crystal	space group	case	theory	result	expt.
Ni<sub>2</sub>CrWO<sub>8</sub>	Amm2	gap: G0W0, wavelength: 193, period: 100, width: 30, height: 150	r²SCAN with the gap of VASP's G0W0 from r²SCAN, with independent particles	thin-film refractive index (n) at λ = 193 nm 2.02; extinction coefficient κ of the film at a wavelength of 193 nm 1.01	-
InTeSe	P2<sub>1</sub>/c	-	HSE06, on the structure from r²SCAN+rVV10	ε<sub>∞</sub> (HSE06) 11.56	-
Y<sub>2</sub>MoO<sub>6</sub>	Ccce	-	HSE06	magnetic moment 0.00 μB/atom	-
MgZr<sub>4</sub>N<sub>6</sub>	C2/m	-	r²SCAN with the gap of HSE06, with independent particles	extinction coefficient κ of the film at a wavelength of 248 nm 1.43; thin-film refractive index (n) at λ = 248 nm 2.74	-
YCo<sub>2</sub>Si<sub>2</sub>	P4/nmm	-	r2SCAN	bulk modulus K 161 GPa	-
TlBi	Pm-3m	(310) surface	r2SCAN	surface energy γ 0.04 J m⁻²	-
La<sub>2</sub>Cu<sub>3</sub>Ga<sub>5</sub>	P4mm	-	r2SCAN	density 7.25 g/cc; formation energy with respect to competing phases 33 meV per atom; cohesive energy 3.90 eV/atom; electronic density of states at the Fermi level N(E<sub>F</sub>) 0.42 per eV per atom	-
CoNiGa8	P4/mmm	-	r2SCAN	E<sub>f</sub> -0.10 eV/atom	-
NbSi<sub>2</sub>As<sub>4</sub>	R3m	-	a learned potential, on a structure that the potential relaxed and DFT didn't	MLIP-relaxed volume (no DFT relaxation) 21.11 Å^3/atom; formation energy from a machine-learning potential on its own relaxed structure without DFT relaxation -0.200 eV/atom; MLP-predicted formation energy with respect to competing phases for a structure relaxed by the MLP only, without DFT 131 meV per atom	-
filled skutterudite LaFe<sub>4</sub>P<sub>12</sub>	-	-	r2SCAN	cell volume per atom 14.0 Å^3/atom	volume = 14.13 Å³/atom (diffraction)
Cu<sub>7</sub>Be<sub>6</sub>	P4/m	(110)-oriented surface	r2SCAN	surface energy γ 2.10 J m⁻²	-
Li<sub>3</sub>Ta<sub>3</sub>OS<sub>2</sub>F<sub>12</sub>	P4/n	-	DD-r²SCANH with spin-orbit coupling	minimum direct energy gap less the fundamental gap with the dielectric-dependent hybrid DD-r²SCANH 0.02 eV	-
GdTiMoO<sub>6</sub>	P2<sub>1</sub>/c	-	r²SCAN+U	rigidity modulus 85 GPa; Young's modulus of elasticity 220 GPa	-
hexagonal barium nickel trioxide	P6₃cm, no. 185	temperature: 300	r2SCAN	maximum directional lattice thermal conductivity at 300 K from the Boltzmann transport equation with r2SCAN 37.59 W/(m·K); isotopically pure average lattice thermal conductivity at 300 K (r2SCAN, BTE) 15.63 W/(m·K); r2SCAN BTE 4ph share of heat-carrying phonon scattering at T = 300 K 11.7 %; Λ<sub>50</sub> at 300 K (phonon BTE, r2SCAN) 20.1 nm; lattice contribution to the thermal conductivity along a at 300 K (Boltzmann transport, r2SCAN functional) 2.58 W/(m·K); b-axis κ<sub>l</sub> at T = 300 K obtained by solving the BTE with the r²SCAN functional 2.58 W/(m·K)	-
ScSbO<sub>4</sub>	I4<sub>1</sub>md	-	r2SCAN	density 5.39 g/cc; formation energy with respect to competing phases 25 meV per atom; cohesive energy 5.52 eV/atom	-
CsVO2	I-42d	-	r²SCAN+U	largest site-resolved magnetic moment 1.37 μ_B; magnetisation μ<sub>0M</sub> 0.00 T; energy change from FM to the most stable non-FM ordering -2 meV per magnetic atom	-
ScMnCo<sub>4</sub>Al<sub>2</sub>	R-3m	-	r²SCAN+DMFT at 600 K with a fixed double counting, paramagnetic, with an assumed rate for phonons	electrical resistivity at 600 K from dynamical mean-field theory 216 μΩ-cm; paramagnetic DMFT Seebeck coefficient at 600 K -16 μV K⁻¹	-
CsNb<sub>3</sub>O<sub>8</sub>	Cmcm	temperature: 300	r2SCAN	maximum directional lattice thermal conductivity at 300 K from the Boltzmann transport equation with r2SCAN 4.67 W/(m·K); isotopically pure average lattice thermal conductivity at 300 K (r2SCAN, BTE) 2.55 W/(m·K); r2SCAN BTE 4ph share of heat-carrying phonon scattering at T = 300 K 11.2 %; Λ<sub>50</sub> at 300 K (phonon BTE, r2SCAN) 7.0 nm; lattice contribution to the thermal conductivity along a at 300 K (Boltzmann transport, r2SCAN functional) 4.67 W/(m·K); b-axis κ<sub>l</sub> at T = 300 K obtained by solving the BTE with the r²SCAN functional 1.00 W/(m·K)	-
Be7SiN6	C222	(511) surface	r2SCAN	surface energy γ 1.74 J m⁻²	-
delafossite AgScO2	R-3m	-	r²SCANh	theoretical smallest direct gap 4.01 eV; theoretical E<sub>g</sub>^SOC 3.30 eV; density 5.58 g/cc; formation energy with respect to competing phases -32 meV per atom	optical gap = 3.8 eV (powder, diffuse reflectance)
delafossite LaCuO2	R-3m	-	r2SCAN	density 5.38 g/cc; formation energy with respect to competing phases 19 meV per atom; cohesive energy 5.87 eV/atom	-
Sc<sub>4</sub>Ga<sub>4</sub>Ti<sub>8</sub>TaNb<sub>3</sub>Sb<sub>4</sub>O<sub>48</sub>	Cm	-	HSE06	theoretical bandgap energy 3.94 eV	-
MoS<sub>2</sub>	P6<sub>3</sub>/mmc	-	HSE06+D3	E<sub>f</sub> -0.97 eV/atom	formation enthalpy = -276.1 kJ/mol (single crystal, 298 K)
GdAlNb2O6	Ima2	-	HSE06, on the structure from r²SCAN	ε<sub>∞</sub> (HSE06) 6.95	-